Computed values

Calculations on Hg2Na [Fd-3m, #227] with SevenNet-0 (machine-learned potential) yield an atomic volume of 27.4 Å3/atom. In experiments on Hg2Na (P6/mmm), the volume is 23.58 Å³/atom (diffraction).

With PBEsol, we obtain for V2TaNbO8 [C2/m] a net magnetic moment μ of 0.32 μB/atom.

Calculations on PtCu5Al6 [Pmmm] with rev-vdW-DF2 (remark: doubtful: it includes the strain energy of another functional's geometry) yield a formation energy per atom of -0.31 eV atom⁻¹.

With PBE, we obtain for Ni4SeTe3 [P-3m1] (P-3m1 order with 50% unlike pairs) (remark: doubtful: the average over energy may be far from the value at the Fermi level itself, and can even change the other way) a N(E) within ~0.4 eV of EF of 0.676 states/eV per atom.

With r2SCAN, we obtain for Al2Ni9Nb [P4/mmm, #123] (+1.5% [100] uniaxial strain) a strain energy of 1.326 meV atom⁻¹ and a uniaxial stress (tension positive) of 2.718 GPa.

Calculations on V2NbWO8 [Cmmm, #65] with PET-OMat-S (machine-learned potential) (remark: doubtful: it relaxed to a cell whose proportions differ from the given one's by over 8%) yield an atomic volume of 11.5 Å3/atom.

With HSEsol, we obtain for Cu3BrI2 [Cc] (remark: doubtful: it includes the strain energy of another functional's geometry) an energy relative to the ordered Imm2 structure of -0.216 meV atom⁻¹.

Calculations on fluorite magnesium fluoride [Fm-3m, #225] with PBEsol yield a min. optical phonon freq. at Γ (imag. as negative) of 252.8 cm^-1.